Simulation summary

Task: estimate the r²SCAN result for intermetallic CoIr in P-6m2, No. 187 ((3+3) SL).
Answer: calculated energy band gap 0.00 eV

Task: estimate the r²SCAN result for a freestanding sheet of ZrSSe (2L, parallel, top-layer Se over bottom-layer Zr).
Answer: calculated energy band gap 0.69 eV

Q: What does PBE+D3(BJ) give for a freestanding sheet of SnS2 (stannic sulfide)?
A: The calculated energy band gap is 1.59 eV.

Q: What does HSE06@PBE give for LaYO3 (lanthanum yttriate) in P3m1, No. 156 ((1+1) SL)?
A: The calculated energy band gap is 5.86 eV.

Task: estimate the LDA result for a freestanding sheet of SnSiCS (180°-twisted bilayer, Sn-on-Sn stacking) (remark: doubtful: the gap is so narrow that the bands may be crossed or inverted).
Answer: calculated energy band gap 0.03 eV

Task: estimate the GGA-PBE result for magnesium cadmium mercury telluride (MgCdHg2Te4) in Pc, No. 7 ((2+2) SL).
Answer: calculated energy band gap 0.31 eV

Task: estimate the r²SCAN result for intermetallic FeCoPd in P3m1, No. 156.
Answer: calculated energy band gap 0.00 eV

Task: estimate the HSE06@PBE result for Cd3ZnTeSSe2 in Pm, No. 6 ((2+2) SL) (remark: doubtful: the cells may differ in a second way, such as a distortion that only some of them made, so their differences needn't come from the stated change).
Answer: calculated energy band gap 1.27 eV

Task: estimate the PBE+D3(BJ) result for a sheet of Al2PbGeI2 (two layers, parallel, I over Al).
Answer: calculated energy band gap 0.00 eV

Measurements on WMoS4 (alloy, P63/mmc) find a band gap of 1.4 eV (photoluminescence at ambient conditions).
Q: What does PBE0@PBE give for tungsten molybdenum sulfide (WMoS4) in P-6m2, No. 187?
A: The calculated energy band gap is 1.95 eV.

As measured, Ga2PAs (alloy, F-43m) has a band gap of 2.0 eV (300 K).
Task: estimate the HSE06 result for CuPt-ordered Ga2PAs.
Answer: calculated energy band gap 1.90 eV

Measurements on Mo0.5W0.5Se2 (monolayer, P63/mmc) find an optical gap of 1.57 eV (monolayer, 300 K, photoluminescence).
Q: What does B3LYP give for tungsten molybdenum selenide (WMoSe4) in P-6m2, No. 187?
A: The calculated energy band gap is 1.80 eV.

Q: What does HSE06 give for lithium tantalum niobium oxide (Li2TaNbO6) in R3, No. 146 ((1+1) SL)?
A: The calculated energy band gap is 5.01 eV.

Task: estimate the PBE0 result for cadmium mercury zinc selenide (CdHgZnSe3) in P3m1, No. 156.
Answer: calculated energy band gap 1.61 eV

When Au (Fm-3m) is measured, the band gap is 0 eV (a metal, no gap).
Q: What does WC give for Au in Fm-3m?
A: The calculated energy band gap is 0.00 eV.

When In0.5Ga0.5N (alloy, wurtzite, P63mc) is measured, the band gap is 1.75 eV (film, 295 K, optical absorption).
Task: estimate the PBE0 result for indium gallium nitride (InGaN2) in P3m1, No. 156.
Answer: calculated energy band gap 2.13 eV